r2SCAN predicts that NaCl-type dysprosium monoantimonide (remark: 4f moments left out) has a net magnetization of 0.00 Bohr magnetons per atom. In experiments on it, the saturation moment per atom is 5 μB (tetragonally distorted rocksalt, field-induced ferromagnetic, single crystal, 1.8 K, magnetisation).

r2SCAN predicts that AgHg2AlSe4 (I-42m) has an electronic contribution to the dielectric constant from r2SCAN of 9.06.

r2SCAN+rVV10 predicts that La5AlTe4 (I4/m) (remark: 85% if the elements aren't told apart) has a relative area of the most exposed facet family in the Wulff construction of 51 %.

r2SCANh gives Mg4TiN4 (P-1) a calculated minimum direct band gap of 3.01 eV, a crystallographic density Dx of 3.15 g/cm3 and a signed distance to the hull of all other phases (positive above) of 35 meV per atom.

r2SCAN gives Heusler ScCu2In (Fm-3m) a calculated bandgap energy of 0.00 eV.

r2SCAN predicts that the (102) surface of LaNi2P2 (I4/mmm) (without spin polarization) has an E_surf of 1.02 J/m².

r2SCAN+rVV10 gives wurtzite magnesium selenide a net magnetization of 0.00 Bohr magnetons per atom.

the study of a defect (r2SCAN, against HSE06's band edges, with one trapped carrier's self-interaction removed) predicts that a bismuth-on-thorium substitution in K2SrTh2Mo6O24 (P-1) has a formation energy of the defect with the Fermi level at mid-gap, under growth conditions that favour it of 0.75 eV.

r2SCAN+rVV10 predicts that Ba4Zn (I4/mmm) has an elongation of the Wulff shape of 1, a flatness of the Wulff construction of 1.14, a relative area of the most exposed facet family in the Wulff construction of 36 %, a ⟨γ⟩_Wulff of 0.41 J/m², a formation energy at a particle size of 5 nm of 0.091 eV per atom and a sphericity of the equilibrium crystal shape of 0.93.

DD-RSH-CAM with spin-orbit coupling predicts that Bi3TaO7 (C2221) has a calculated bandgap energy of 3.52 eV.

r2SCAN predicts that Mg2Rh3Sn (Cmmm) has a crystallographic density Dx of 8.60 g/cm3, a signed distance to the hull of all other phases (positive above) of 40 meV per atom, a cohesion energy of 4.46 eV per atom and a density of states at the Fermi level of 0.26 per eV per atom.

r2SCAN gives the (001) surface of LaFe2Ge2 (I4/mmm) a work function φ of 2.06 eV.

the study of a defect (r2SCAN, against HSE06's band edges) predicts that a vanadium-on-indium substitution in Ca3In2O6 (Pmc21) has a formation energy of the defect with the Fermi level at mid-gap, under growth conditions that favour it of -0.14 eV.

r2SCAN predicts that VCuAl2 (P4/mmm) has a shear modulus G of 70 GPa and a modulus of elasticity in tension of 176 GPa.

r2SCAN+rVV10 predicts that monoclinic iron(III) arsenate (P21/c) has an E_f of -1.50 eV per atom. Measurements on it find a formation enthalpy of -899 kJ/mol, or -1.553 eV/atom (298.15 K, calorimetry).

r2SCAN predicts that a neutral O vacancy in KNaTiO3 (C2/c) has a change in total cell magnetization due to one vacancy of 0.00 Bohr magnetons.

HSE06 gives Cu2CdSiSe4 (I-42m) a calculated minimum direct band gap of 1.55 eV and a calculated band gap in the presence of spin-orbit coupling of 1.47 eV.

r2SCAN predicts that Ca3Pt2Ge3 (Cmcm) has a bulk modulus B of 76 GPa.

r2SCAN+rVV10 gives magnesium selenate (MgSeO4) (Cmcm) a bulk modulus B of 72 GPa.

r2SCAN predicts that Y4GaSe3 (Pm-3m) has an E_f of -1.77 eV per atom.

HSE06 predicts that HfZr2N4 (Cmcm) has a calculated minimum direct band gap of 0.99 eV, a crystallographic density Dx of 8.21 g/cm3 and a signed distance to the hull of all other phases (positive above) of 55 meV per atom.

r2SCAN predicts that Nb8FeRh23 (P4/mmm) has a crystallographic density Dx of 11.39 g/cm3, a signed distance to the hull of all other phases (positive above) of 9 meV per atom, a cohesion energy of 6.21 eV per atom and a density of states at the Fermi level of 0.52 per eV per atom.

r2SCAN predicts that Ag8In (I4/mmm) has an E_f of -0.02 eV per atom.

r2SCAN+rVV10 gives CsScS2 (R-3m) a net magnetization of 0.00 Bohr magnetons per atom.